BLYP gives BaCa (P4/mmm) an average DOS within approximately ±0.2 eV of the Fermi level of 1.486 states/eV per atom, a mean carrier speed at the Fermi energy of 2.757 10⁵ m/s, a directionally averaged bare plasma frequency of 2.656 eV, an in-plane Drude plasma frequency of 2.647 eV, an intraband plasma energy for polarisation parallel to the c axis of 2.672 eV and a (ρλ)_avg over directions of 20.62 10⁻¹⁶ Ω m².
MACE-MPA-0 (machine-learned potential) gives HgYOSe (C2) (remark: doubtful) a Hill shear modulus of 15.65 GPa, a Hill-averaged Young's modulus of 40.17 GPa, a Poisson's ratio (Hill) of 0.284, a polycrystalline P-wave velocity of 2.738 km/s, a transverse sound velocity vt of the polycrystalline aggregate of 1.505 km/s and a θD^el of 175.4 K.
PET-OMat-S (machine-learned potential) gives MnIr₃ (P4/mmm) (+1.5% biaxial strain in the (110) plane) (remark: not the ground state) a maximum phonon frequency at Γ (simulation cell) of 230.8 cm⁻¹, a strain energy per atom of 10.64 meV atom⁻¹ and a mean in-plane stress σ∥ (positive = tensile) of 8.011 GPa.
MACE-MPA-0 (machine-learned potential) predicts that RbK₃Na₂P₂ (P3m1) has a wavenumber of the lowest-lying optical phonon at the Brillouin zone centre (negative if imaginary) of 62.63 cm⁻¹.
DFT-r2SCAN gives SrCaZn (P4/nmm) a wavenumber of the lowest-lying optical phonon at the Brillouin zone centre (negative if imaginary) of 62.34 cm⁻¹.
DFT-PBEsol gives CaFe₂SiP (I4mm) a wavenumber of the lowest-lying optical phonon at the Brillouin zone centre (negative if imaginary) of 208.5 cm⁻¹.
RPA@r²SCAN gives Mo₂RhNi (Pmmm) a ΔEf of -0.07 eV per atom.
DFT-r2SCAN gives CsAcF₄ (P4/mmm) (+1% uniaxial strain along [001]) a strain averaged over the two transverse directions of -0.212 %.
rev-vdW-DF2 gives YScAu₂Ge₂ (P3m1) a calculated bandgap energy of 0.00 eV.
DFT-PBEsol gives WVN (P2/m) a ΔEf of -0.60 eV per atom.
DFT-PBEsol gives CuAgHgSnSe₄ (I4̄) a calculated bandgap energy of 0.00 eV.
Experimentally, unstrained MgBi2O6 (P42/mnm) has a band gap of 1.8 eV (powder, optical band gap). AM05 gives trirutile MgBi₂O₆ (-1% biaxial strain in the (001) plane) (remark: doubtful: the k-points may have missed a band edge, or a crossing of bands) a calculated min. direct gap of 0.457 eV.
r²SCAN-L gives Rb2CsTcO4 (I-4) a volume per atom of 22.0 A^3/atom.
DFT-r2SCAN predicts that AlGa₃Te₄ (Pm3̄m) has a ΔEf of -0.24 eV per atom.
HISS predicts that MgBeZn₂Te₄ (R3m) (-2.4% biaxial strain in the (10-10) plane) has a wavenumber of the lowest-lying optical phonon at the Brillouin zone centre (negative if imaginary) of 32.83 cm⁻¹.
Experiment gives unstrained CuInS2 (I-42d) a volume of 21.04 Å³/atom (diffraction). MACE-MPA-0 (machine-learned potential) gives CuAu-ordered CuInS2 (P-4m2) (+1% biaxial strain in the (100) plane) a volume per atom of 22.2 A^3/atom.